Simulation summary

We ran HSE06 hybrid DFT on LiBaBi in No. 194 and found that its calculated band gap is 1.13 eV.

We ran r2SCAN meta-GGA on TaVBe4 in P-6m2 and found that its calculated band gap is 0.00 eV.

We ran r2SCAN meta-GGA on La2PtSi3 in No. 70 and found that its calculated band gap is 0.00 eV.

We ran r2SCAN+U on LiCr2F6 in No. 15 and found that its calculated band gap is 1.22 eV.

We ran r2SCAN meta-GGA on CsGeBr3 in Amm2 and found that its calculated band gap is 1.17 eV.

When Ba(BF4)2 in C2/m is calculated with HSE06 hybrid DFT, the calculated band gap is 10.62 eV.

We ran HSE06 hybrid DFT on NbCoSi in No. 216 and found that its calculated band gap is 1.57 eV.

We ran rev-vdW-DF2 on antimony selenoiodide (SbSeI) in No. 166 and found that its calculated band gap is 0.79 eV. Experimentally, SbSeI (Pnma) has a band gap of 1.71 eV.

When Lu3H2O3F in P3m1 is calculated with HSE06 hybrid DFT, the calculated band gap is 5.43 eV.

When CeGdPt in No. 62 is calculated with r2SCAN meta-GGA, the calculated band gap is 0.00 eV.

When LuScF6 in No. 225 is calculated with r2SCAN0, the calculated band gap is 10.77 eV.

We ran HSEsol on RaSrI4 in No. 11 and found that its calculated band gap is 4.20 eV.

We ran HSE06 hybrid DFT on Cs2Sr3Si8 in No. 166 and found that its calculated band gap is 1.63 eV.

We ran DD-r2SCANH with spin-orbit coupling on Rb2Al2Se3S in No. 1 and found that its calculated band gap is 4.95 eV.

We ran r2SCAN+rVV10 on Na2ZrGeSe4 in P2/c and found that its calculated band gap is 1.21 eV.

When CuTeI in No. 91 is calculated with HSE06 hybrid DFT, the calculated band gap is 1.61 eV. In experiments on CuTeI (I41/amd), the optical gap is 1.4 eV (single crystal, 298 K, spectral reflectance).

When TaVC2 in No. 166 is calculated with r2SCAN meta-GGA, the calculated band gap is 0.00 eV.

We ran HSE06 hybrid DFT on Cr3TeIBr6 in No. 156 and found that its calculated band gap is 2.11 eV.

We ran HSE06 hybrid DFT on Tl4BaSCl4 in I4/m and found that its calculated band gap is 3.31 eV.

When K2TlVO4 in I-42m is calculated with HSE06 hybrid DFT, the calculated band gap is 3.90 eV.

When Ra2BaBr6 in No. 139 is calculated with r2SCAN+rVV10, the calculated band gap is 4.90 eV.

We ran DFT (PBE) on potassium hexafluorobismuthate (KBiF6) in No. 148 and found that its calculated band gap is 3.21 eV.

We ran r2SCAN meta-GGA on YAu2Ge2 in I4/mmm and found that its calculated band gap is 0.00 eV.

When CsCu3O2 in No. 194 is calculated with HSE06 hybrid DFT, the calculated band gap is 2.55 eV.